Simulation summary

We ran r²SCAN on the point defect Ag$_\text{Zn}$ in Sn$_{2}$ZnBa [No. 15] (substitution level 1/8) and found that its density of states N(E) averaged over approximately E$_{F}$ ± 0.4 eV is 0.294 states/eV per atom.
We ran r²SCAN on the neutral point defect Au$_\text{Al}$ in AlAuNiZr [No. 187] (32-atom supercell, elemental reference states) and found that its formation energy E$_{f}$ is 1.16 eV.
We ran GGA-PBEsol on a neutral C interstitial in Zr2Nb2C3 [R3m] (28-atom cell, from the pure elements) and found that its formation energy E$_{f}$ is -2.18 eV.
We ran HSE on ZrHfFr$_{8}$Te$_{8}$ [No. 38] and found that its calculated VBM–CBM gap is 2.92 eV.
When a (101)-oriented Pb$_{2}$AlTi$_{5}$ surface [No. 140] (11.6 Å thick layer) is calculated with HSE12s, the calculated VBM–CBM gap is 0.00 eV.
We ran r²SCAN+rVV10 on HfSn3Te4 [I4mm] and found that its density of states N(E) averaged over approximately E$_{F}$ ± 0.4 eV is 0.704 states/eV per atom.
When a (010)-oriented CoLaC surface [No. 14] (9.3 Å thick layer) is calculated with r²SCAN+rVV10, the calculated VBM–CBM gap is 0.00 eV.
We ran r²SCAN on the (110) surface of Zr2CrZn [P4/mmm] (9.2 Å film) and found that its work function Φ is 4.12 eV.
When an atomically thin sheet of Co$_{2}$AsTe$_{2}$ [No. 194] (N = 3 layers) is calculated with HSE06+D3(BJ), the calculated VBM–CBM gap is 0.00 eV.
When the neutral point defect Nb$_\text{Sc}$ in Pd$_{6}$NbSc [No. 123] (32-atom supercell, elemental reference states) is calculated with AM05 (remark: doubtful: it includes the strain energy of another functional's geometry), the formation energy E$_{f}$ is 2.81 eV.
When Sc$_{2}$O$_{3}$ [No. 167] is calculated with AM05, the polycrystalline shear modulus in the Voigt-Reuss-Hill approximation is 84.43 GPa, the Young's modulus (Voigt–Reuss–Hill average) is 219.3 GPa, the elastic constant C$_{11}$ is 324.3 GPa, the elastic constant C$_{12}$ is 157.3 GPa, the elastic constant C$_{13}$ is 113.2 GPa and the elastic constant C$_{33}$ is 247.1 GPa. In the lab, Sc2O3 (Ia-3) shows a shear modulus of 90.5 GPa (on a polycrystal) and a Young's modulus of 229 GPa (powder, sonic resonance).
We ran GGA-PBEsol on Bi$_{2}$Mg$_{2}$Ba [No. 139] and found that its bulk modulus K is 34 GPa.